Computed values

crystal; symmetry; theory; bulk modulus K [GPa]; measured
AgCu7; #123; PET-OMat-S (machine-learned potential); 132; -
MgYIr4; #216; vdW-DF2; 161; -
CsPbBr3; Cmcm; r2SCAN; 17; CsPbBr3 (orthorhombic perovskite, Pnma): bulk modulus 17.5 GPa (300 K, high-pressure synchrotron powder XRD)
YScCSe; #186; PET-OMat-S (machine-learned potential); 103; -
Ni2AuInSb; #156; MACE-MPA-0 (machine-learned potential); 106; -
YPd2ZnGa2; #164; PBEsol; 107; -
RhCo4Al5; #123; PBEsol; 197; -
CaMgTe2O8; P-3m1; r2SCAN; 74; -
RbNaCdSe2; #66; SevenNet-0 (machine-learned potential); 14; -
Ti3Ni3PtBi4; #8; SevenNet-0+D3(BJ) (machine-learned potential); 110; -
Cs3BAs2; #15; PET-OMat-S (machine-learned potential); 12; -
LaYMg2Cd4; #123; SevenNet-0 (machine-learned potential); 50; -
Hf3Zn2In; #123; PBEsol; 115; -
ZrRuRhGa; #216; PET-OMat-S (machine-learned potential); 184; -
Fe3Ni8; #12; SevenNet-0 (machine-learned potential); 170; -
HfNb3Ag4Ge8; #107; PET-OMat-S (machine-learned potential); 113; -